compound, symmetry, case, method, result, experiment
RuVO4, No. 14, -, DFT-LDA, density of states within about 0.4 eV of the Fermi level 0.840 states/eV per atom, -
Heusler FeCo2Ge, -, -, DFT (PBEsol), lattice constant a 5.648 Å; density 9.082 g/cm³; mean distance to the nearest neighbour 2.446 Å, "a = 5.751 Å (polycrystal, XRD)"
NaBi, P4/mmm, -, DFT (PBEsol), "resistivity times mean free path, ρλ (in the basal plane) 9.544 10⁻¹⁶ Ω m²; resistivity times mean free path, ρλ (along c) 35.93 10⁻¹⁶ Ω m²", -
pyrite-type RuS2, Pa-3, started as P1, B3LYP, calculated smallest direct gap 2.623 eV, smallest direct gap = 1.85 eV
smithsonite (ZnCO3), R-3c, +1.6% biaxial strain in the (0001) plane, DFT (PBEsol), mean electron mass 0.65 electron masses, -
PbSnP2, No. 160, ε_biax = +1.5% in the (0001) plane, PBE+D3(BJ), lattice constant a 4.080 Å; lattice constant c 26.02 Å; density 5.152 g/cm³; mean distance to the nearest neighbour 2.572 Å; shortest distance from P to its first shell of neighbours 2.489 Å; longest distance from P to its first shell of neighbours 2.716 Å, -
HfNb, No. 166, -, DFT-LDA, density of states within about 0.2 eV of the Fermi level 1.482 states/eV per atom; mean Fermi velocity 4.794 10⁵ m/s, -
Hf3SiO8, Immm, -0.75% biaxial strain in the (100) plane, r2SCAN meta-GGA, calculated band gap 3.36 eV, -